Simulation summary

- Cd₅Zn₃S₇Te (space group Cm, monoclinic): HSE06 lattice constant a 14.28 Å, lattice constant b 8.175 Å, lattice constant c 6.671 Å, density 4.736 g/cm³, mean distance to the nearest neighbour 2.438 Å, β of the conventional cell 90.39 °
- ordered Cd₀.₂₅Mg₀.₇₅Te (space group Pmm2, orthorhombic): MACE-MPA-0 (machine-learned potential) lowest optical phonon at the zone centre (negative if imaginary) 34.33 cm⁻¹
- ordered Cd₀.₅Zn₀.₅Te (space group Aem2, orthorhombic): PET-OMat-S (machine-learned potential) energy relative to the I-42d order 2.189 meV/atom
- Mg3YTe4 (space group Cmmm): HSE06 density of states within about 0.2 eV of the Fermi level 0.285 states/eV per atom
- InSnSb (space group I4mm): HSE06 calculated band gap 0.00 eV
- Cu4Sn (space group R-3m): PBEsol density of states within about 0.2 eV of the Fermi level 0.294 states/eV per atom
- PdPtBi₂O₈ (space group P2/m, monoclinic): PBEsol formation energy -0.77 eV per atom
- VPt₃ (space group Pm-3m, cubic), +3% biaxial strain in the (001) plane: r2SCAN (remark: doubtful) mean Fermi velocity 2.843 10⁵ m/s
- Nb7Ni (space group Im-3m), on the lattice of V7Ni: WC magnetic moment 0.00 μB per atom
- C₂HgN₂Se₂ (space group P2₁/c, monoclinic): HSE06+D3 calculated smallest direct gap 3.412 eV
- Al₄Te₂SeS (space group R3m, rhombohedral): r2SCAN+D3(BJ) electron effective mass 0.46 electron masses
- Cu2Al3 (space group I4/mmm): HSE06 calculated band gap 0.00 eV
- C₈H₇ClO₂Ru (space group P-1, triclinic), +1% biaxial strain in the (001) plane: r2SCAN+D3(BJ) longest distance from Ru to its first shell of neighbours 1.861 Å
- Ta₈Nb₂Ni (space group C2/m, monoclinic): vdW-DF3-opt1 density of states within about 0.4 eV of the Fermi level 1.090 states/eV per atom
- MgGaAlS₃Se (space group Cm, monoclinic): PBEsol electron effective mass 0.29 electron masses
- C₅FeS₅ (space group C2/c, monoclinic): HSE06 calculated band gap 2.79 eV
- AuSnSb (space group P2₁3, cubic), +3% biaxial strain in the (001) plane: PET-MAD-S 1.6 (machine-learned potential) volume 25.5 Å³ per atom
- CdGa₂PbAs₄ (space group I-42m, tetragonal): PET-OMat-S+D3(BJ) (machine-learned potential) bulk modulus 55 GPa
- Cd4SSeTe2 (space group Cmmm): PET-OMAD-S (machine-learned potential) lowest optical phonon at the zone centre (negative if imaginary) -51.13 cm⁻¹
- Ti₂NbMn₃ (space group P4/mmm, tetragonal), -2.25% uniaxial strain along [001]: PET-OMat-S (machine-learned potential) energy relative to the unstrained cell 5.883 meV/atom, uniaxial stress, positive in tension -6.176 GPa
- SnSi₂O₆ (space group C222, orthorhombic), -2.4% biaxial strain in the (001) plane: HSE06@PBE calculated smallest direct gap 5.130 eV
- PuIn3 (space group Pm-3m): r2SCAN (remark: not the ground state; doubtful) longitudinal speed of sound in a polycrystal 3.232 km/s, transverse speed of sound in a polycrystal 1.913 km/s, elastic Debye temperature 215.0 K
- Ga₂STe₂ (space group C2/m, monoclinic), +3.6% shear strain between [001] and [010]: rev-vdW-DF2 calculated band gap 0.74 eV
- VNi2 (space group I4/mmm): MS-PBEl volume 11.3 Å³ per atom; vs experiment: VNi2 (Immm): volume = 11.57 Å³/atom (diffraction)